According to optB88-vdW, Mg3ZnS4 in R3m has a V/N of 22.1 A^3/atom.

According to DFT (r2SCAN), Si4Ge2SnC in Cm has a computed bandgap of 0.00 eV.

At the DFT-PBEsol level, Ta2P in P-62m shows a ΔH_f of -0.70 eV/atom.

At the DFT (r2SCAN) level, ordered MgSn0.5Ge0.5P2 in I-4 (remark: doubtful) shows an effective mass of electrons of 0.45 mₑ.

According to DFT-PBEsol, Mg4SrAsP7 in P1 has a ΔH_f of -0.51 eV/atom.

According to HISS+SOC, CuIrW in P4/nmm has an electronic DOS in a window of about ±0.2 eV centered on the Fermi energy of 0.509 states/eV per atom.

According to DD-RSH-CAM, MgCdZn4S6 in Pmm2 has a computed smallest direct gap of 3.768 eV.

At the DFT (r2SCAN) level, Zn3Hg3Se4Te2 in Cm (2 GPa) (remark: without LO-TO splitting) shows a highest phonon wavenumber at q = 0 (without LO–TO splitting) of 217 cm⁻¹.

According to DFT (r2SCAN), Ca2SrRa3Se3Te3 in Cm has a mean electronic dielectric constant ε_∞ of 5.220 and a directionally averaged long-wavelength refractive index of 2.285.

According to DFT-PBEsol, W5Sc in Cmmm has a V/N of 16.1 A^3/atom.

According to PET-MAD-S 1.6+D3(BJ) (machine-learned potential), AlN in P42/mnm (-2% biaxial strain parallel to (110)) has a V/N of 10.4 A^3/atom. Measurements on unstrained AlN (P63mc) find a volume of 10.43 Å³/atom (diffraction).

At the MACE-MPA-0 (machine-learned potential) level, ordered LuSi0.25Ge0.75S in I-42m shows a V/N of 19.2 A^3/atom.

According to hybrid DFT (HSE06), GaBP2 in R3m (+3% biaxial strain parallel to (0001)) has a computed smallest direct gap of 1.771 eV.

At the LAK level, PtNi2Ga in P4/mmm (remark: doubtful: it includes the strain energy of another functional's geometry) shows a ΔH_f of -0.37 eV/atom.

According to DD-PBE0+SOC, Al2Ga2In3P7 in I-4m2 (with the lattice vectors of In3Ga2Al2As7) has a computed smallest direct gap of 1.203 eV.

According to mTASK, B5Bi2As2Sb in R3m (+2% biaxial strain parallel to (0001), zero out-of-plane strain) has a computed smallest direct gap of 0.352 eV.

At the DFT (r2SCAN) level, RbCs2AsF6 in Fm-3m (+0.8% strain applied along the [110] axis) shows a V/N of 21.0 A^3/atom.

At the AM05 level, KSePS in Cc shows a computed bandgap of 1.70 eV.

At the rVV10 level, GaSBr in Pmn21 (remark: doubtful) shows a m_h* (harmonic average over directions) of 1.177 mₑ.

At the DFT-PBEsol level, WSnZn2Mg2O8 in C2/m shows an electronic DOS in a window of about ±0.4 eV centered on the Fermi energy of 0.286 states/eV per atom.

At the DFT (r2SCAN) level, PbZnLi2O4 in I-42m (with the lattice vectors of Li2CdPbO4) (remark: doubtful: it relaxed to a cell whose proportions differ from the given one's by over 8%) shows a computed smallest direct gap of 0.554 eV.

At the PET-MAD-S 1.6 (machine-learned potential) level, RhYLiP in F-43m (remark: without LO-TO splitting) shows a highest phonon wavenumber at q = 0 (without LO–TO splitting) of 319 cm⁻¹.

At the DFT (r2SCAN) level, BiRbSeTe in R3m shows a V/N of 35.6 A^3/atom.

At the hybrid DFT (HSE06) level, chalcopyrite CdSiP2 (+1.2% strain applied along the [110] axis) shows a computed smallest direct gap of 1.938 eV. In the lab, unstrained CdSiP2 (chalcopyrite, I-42d) shows a smallest direct gap of 2.65 eV (293 K, thermoreflectance).